Calculated properties

PET-OMat-S (machine-learned potential) run on Yb₃InN₂ in P6₃/mmc, hexagonal (remark: doubtful: it relaxed to a cell whose proportions differ from the given one's by over 8%) finished: volume per atom = 17.7 Å^3/atom
PET-OMat-S (machine-learned potential) run on Ta₃Nb₂CrC₆ in P3m1, trigonal, -1.5% axial strain in the [1-100] direction finished: volume per atom = 10.8 Å^3/atom
MS-PBEl run on Mg₂Pd₆B in Fm-3m, cubic, -1.5% axial strain in the [110] direction finished: volume per atom = 14.4 Å^3/atom
PET-OMat-S (machine-learned potential) run on Ru6HfGe4 in P-6m2 finished: volume per atom = 15.3 Å^3/atom
r²SCAN run on MgZnSnAl2 in I4mm finished: volume per atom = 20.5 Å^3/atom
PET-OMat-S (machine-learned potential) run on Ti3Pd2PtGe2Si in Amm2, +1% uniaxial strain along [001] finished: volume per atom = 15.6 Å^3/atom
PBEsol+U run on tetragonal LaOF finished: volume per atom = 15.7 Å^3/atom; vs measured: volume 16.32 Å³/atom (diffraction)
r²SCAN run on ordered AlP₀.₅As₀.₅ in P4/mmm, tetragonal finished: volume per atom = 17.1 Å^3/atom